We ran DFT-r2SCAN on the ErCu4Be(01-15) surface [R3m, No. 160] and found that its surface formation energy is 1.7 J/m^2.
When the ZrTi3As2(001) surface [I4mm, No. 107] is calculated with DFT-r2SCAN, the surface formation energy is 1.7 J/m^2.
We ran DFT-r2SCAN on Mg2Sc3TiS8 [R-3m, No. 166] and found that its crystal density is 2.73 g/cm^3, its signed distance to the hull of all other phases (positive above) is 23 meV/atom and its atomisation energy per atom is 5.07 eV per atom.
We ran DFT-r2SCAN on HfZrAs [Pnma, No. 62] and found that its formation energy from the elements is -1.0 eV per atom.
When the (100) surface of Sr4Nb5O15 [C2/m] is calculated with r2SCAN+rVV10, the workfunction is 2.9 eV.
When Eu2SiO4 (europium orthosilicate) [Pnma, No. 62] is calculated with DFT-HSE06, the calculated E_gap is 2.2 eV. In the lab, Eu2SiO4 (P21/c) shows a band gap of 2.5 eV (295 K, optical absorption edge).
We ran HSE06+D3 on MgGeBr4 [R-3m, No. 166] and found that its formation energy from the elements is -1.1 eV per atom.
When Sr3Be2O5 [P21/c, No. 14] is calculated with r2SCAN+rVV10, the electron effective mass m* is 0.47 mₑ.
We ran DFT-r2SCAN on BaIrZn3 [Imma] and found that its net spin moment is 0.0 μ_B/atom.
We ran DFT-r2SCAN on SrLaPt2P2 [P-6m2, No. 187] and found that its cell volume per atom is 22 Å³/atom.
When Mo2CuP [C2/m, No. 12] is calculated with DFT-r2SCAN, the cell volume per atom is 13 Å³/atom.
When Zr2O [P-31m, No. 162] is calculated with DFT-r2SCAN, the modulus of elasticity in shear is 94 GPa and the elastic modulus is 239 GPa.